First-principles data

orthorhombic praseodymium scandate in Pnma by r2SCAN -> volume 13.2 Å³/atom [observed: volume = 13.01 Å³/atom (298 K, diffraction)]
CaNiPd3O8 in R-3m by r²SCAN+U -> volume 13.4 Å³/atom
monoclinic iron(II) tetrafluoroborate in C2/m by r²SCAN+U+rVV10 -> volume 11.3 Å³/atom
AgCd2InS4 in Cm by r²SCAN+rVV10 -> volume 24.6 Å³/atom
orthorhombic MoSc2BiO8 in Cmmm by r2SCAN -> volume 12.4 Å³/atom
monoclinic NaFeSe2O8 in C2/m by r²SCAN+U -> volume 13.4 Å³/atom [observed: volume = 13.34 Å³/atom (diffraction)]
dittmarite-type NH4NiPO4·H2O by r²SCAN+U+rVV10 -> volume 8.1 Å³/atom
monoclinic ordered CuGaTe1.5S0.5 in C2 by r²SCAN+rVV10 -> volume 24.5 Å³/atom
Cr(BF4)F in C2/c by r²SCAN+U -> volume 13.7 Å³/atom
monoclinic ZrCu2Sr2S5 in C2/m by r2SCAN -> volume 20.7 Å³/atom
orthorhombic zinc titanium nitride in Pna21 by r2SCAN -> volume 12.0 Å³/atom
rock salt silver bromide in Fm-3m by r2SCAN -> volume 24.2 Å³/atom [observed: volume = 24.04 Å³/atom (diffraction)]
orthorhombic ErSeI in Pmmn by r²SCAN+rVV10 -> volume 34.1 Å³/atom
SmBi2O4I in P4/mmm by r2SCAN -> volume 19.0 Å³/atom [observed: volume = 18.60 Å³/atom (diffraction)]
BaDy2PdO5 in P4/mbm by r2SCAN -> volume 13.8 Å³/atom [observed: volume = 13.93 Å³/atom (diffraction)]
YZn3P3 in P63/mmc by r2SCAN -> volume 19.3 Å³/atom